When GeSiN₂O (space group P2₁) (ε_biax = +1.5% in the (100) plane, all other strains zero) is calculated with PET-OMAD-S (machine-learned potential), the strain-induced change in total energy is 4.676 meV atom⁻¹ and the average in-plane stress (tensile positive) is 3.720 GPa.
We ran PET-OMAD-S (machine-learned potential) on Sc4InGaN6 (space group Cm) and found that its bulk elastic modulus is 197 GPa.
When In₂BSb₃ (space group Imm2) is calculated with PET-OMat-S (machine-learned potential), the softest optical mode frequency at q = 0 (negative if unstable) is 41.23 cm^-1.
We ran DFT (PBEsol) on SnGeSeTe (space group Amm2) and found that its heat of formation is -0.2 eV atom⁻¹.
When HfZrSe2Te2 (space group P-3m1) (-1.5% biaxial strain in the (0001) plane) is calculated with r2SCAN+D3(BJ), the out-of-plane strain ε⊥ for the (0001) orientation is 0.701 %.
When TiSiO4 (space group Cmmm) is calculated with TASK, the hole effective mass (harmonic mean over directions) is 1.863 mₑ.
When InGa2BN4 (space group P3m1) (on the lattice of InAl2BN4) is calculated with B3LYP, the computed lowest direct bandgap is 2.746 eV.
When LaTaO4 (space group P-4m2) is calculated with DFT (PBE) (remark: doubtful: it includes the strain energy of another functional's geometry), the heat of formation is -2.8 eV atom⁻¹.
When W2MoO9 (space group Cmmm) (-1.5% uniaxial strain along [010]) is calculated with PET-OMAD-S (machine-learned potential), the strain-induced change in total energy is 3.680 meV atom⁻¹ and the uniaxial stress (tension positive) is -5.218 GPa.
We ran DFT (PBEsol) on Mg3CdO4 (space group Pm-3m) (-1% biaxial strain in the (001) plane) and found that its computed lowest direct bandgap is 3.083 eV.
We ran PBE+D3(BJ) on WMoS₂Se₂ (space group P3̄m1) (under uniaxial strain of +0.5% in the [11̄00] direction) and found that its strain-induced change in total energy is 0.259 meV atom⁻¹ and its uniaxial stress (tension positive) is 1.014 GPa.
We ran DFT (PBEsol) on HfZr2TiO8 (space group P-42m) (-0.75% biaxial strain in the (001) plane) (remark: doubtful) and found that its hole effective mass (harmonic mean over directions) is 2.381 mₑ.
We ran DFT (r2SCAN) on ZrSi2O6 (space group C222) (remark: doubtful) and found that its hole effective mass (harmonic mean over directions) is 1.951 mₑ.
When W3Ni2 (space group Immm) (on the lattice of Fe3Ni2) is calculated with DFT (r2SCAN), the density of states N(E) averaged over approximately EF ± 0.2 eV is 0.679 states/eV per atom.
When GaAlAsSb (space group R3m) is calculated with hybrid DFT (HSE06), the computed energy band gap is 1.2 eV.
We ran AM05 on CrVCN (space group R3m) and found that its density of states N(E) averaged over approximately EF ± 0.2 eV is 0.733 states/eV per atom, its average Fermi velocity is 2.200 10⁵ m/s, its degree of spin polarisation around EF is 44.22 % and its max. atomic spin moment ms is 1.683 Bohr magnetons.
When IrNiGeSi (space group Pmc2₁) (-1.5% strain along [010], no Poisson relaxation) is calculated with DFT (PBEsol), the computed energy band gap is 0.0 eV.
We ran DFT (PBEsol) on MoMnO₄ (space group Cmmm) (at a pressure of 5 GPa) and found that its net spin moment is 0.4 Bohr magnetons per atom.
When cubic mercury telluride (space group F4̄3m) is calculated with DFT-LDA (remark: without LO-TO splitting), the highest-frequency Γ mode without LO–TO splitting is 116 cm^-1. When HgTe (zinc blende, F-43m) is measured, the highest zone-centre phonon is 116 cm⁻¹ (film, 1.5 K, resonant Raman scattering).
We ran DFT (r2SCAN) on cubic Rb₂AgSbCl₆ (ε_biax = +2.4% in the (111) plane, all other strains zero) and found that its hole effective mass (harmonic mean over directions) is 0.425 mₑ, its strain-induced change in total energy is 5.680 meV atom⁻¹ and its average in-plane stress (tensile positive) is 1.349 GPa.
When Pb₂SSe (space group P4/nmm) is calculated with r2SCAN+rVV10, the average electron effective mass is 0.15 mₑ.
When Mo2VReS8 (space group P-6m2) (+2% biaxial strain in the (0001) plane) is calculated with hybrid DFT (HSE06), the computed energy band gap is 0.0 eV.
When ScInN₂ (space group C2/m) is calculated with DFT (PBE), the cell length a is 10.82 angstrom, the cell length b is 3.270 angstrom, the lattice parameter c is 5.639 angstrom, the theoretical density is 6.332 g cm⁻³, the mean NN distance is 2.280 angstrom and the cell angle beta (conventional cell) is 99.25 deg.
When SrBaZr₂O₆ (space group P4/mmm) (under uniaxial strain of +1.5% in the [100] direction) is calculated with DFT (r2SCAN), the lattice parameter c is 8.332 angstrom, the theoretical density is 5.679 g cm⁻³, the mean NN distance is 2.256 angstrom, the minimum distance from Ba to its nearest neighbors is 2.972 angstrom, the longest Ba–neighbour distance in the first coordination sphere is 3.006 angstrom and the avg. transverse strain εT is -0.292 %.
When an isolated sheet of GeS (germanium monosulfide) is calculated with DFT (PBE), the cell length a is 3.632 angstrom, the cell length b is 4.538 angstrom, the mean NN distance is 2.425 angstrom and the out-of-plane distance between the outermost atoms is 2.572 angstrom.
We ran DFT (PBEsol) on AgHgAsS3 (space group Cc) (-1.5% biaxial strain in the (001) plane) and found that its strain-induced change in total energy is 2.554 meV atom⁻¹ and its average in-plane stress (tensile positive) is -1.206 GPa.
We ran PET-OMat-S (machine-learned potential) on ZrScAuGa (space group F4̄3m) and found that its G_VRH is 18.26 GPa, its Hill-averaged Young's modulus is 51.62 GPa, its elastic stiffness c11 is 105.0 GPa, its elastic stiffness c12 is 97.13 GPa, its elastic stiffness c44 is 43.82 GPa and its ν_VRH is 0.414.
When Ni₃Sn₄ (space group C2/m) (under uniaxial strain of -0.5% in the [001] direction) is calculated with MACE-MPA-0 (machine-learned potential), the mean atomic volume is 18 Å3/atom. In the lab, unstrained Ni3Sn4 (C2/m) shows a volume of 17.86 Å³/atom (diffraction).
We ran PET-OMAD-S (machine-learned potential) on AlBAs₂ (space group R3m) (under uniaxial strain of -1.5% in the [0001] direction) and found that its softest optical mode frequency at q = 0 (negative if unstable) is 79.27 cm^-1.
We ran vdW-DF2 on CrFeCl₄ (space group Cm) and found that its computed energy band gap is 0.0 eV.
We ran DFT (PBEsol) on Cd₂Pb (space group P6₃/mmc) (at a pressure of 6 GPa) and found that its mean atomic volume is 23 Å3/atom.
When In6P5As (space group Pmm2) is calculated with PET-OMat-S (machine-learned potential), the G_VRH is 30.41 GPa and the Hill-averaged Young's modulus is 77.27 GPa.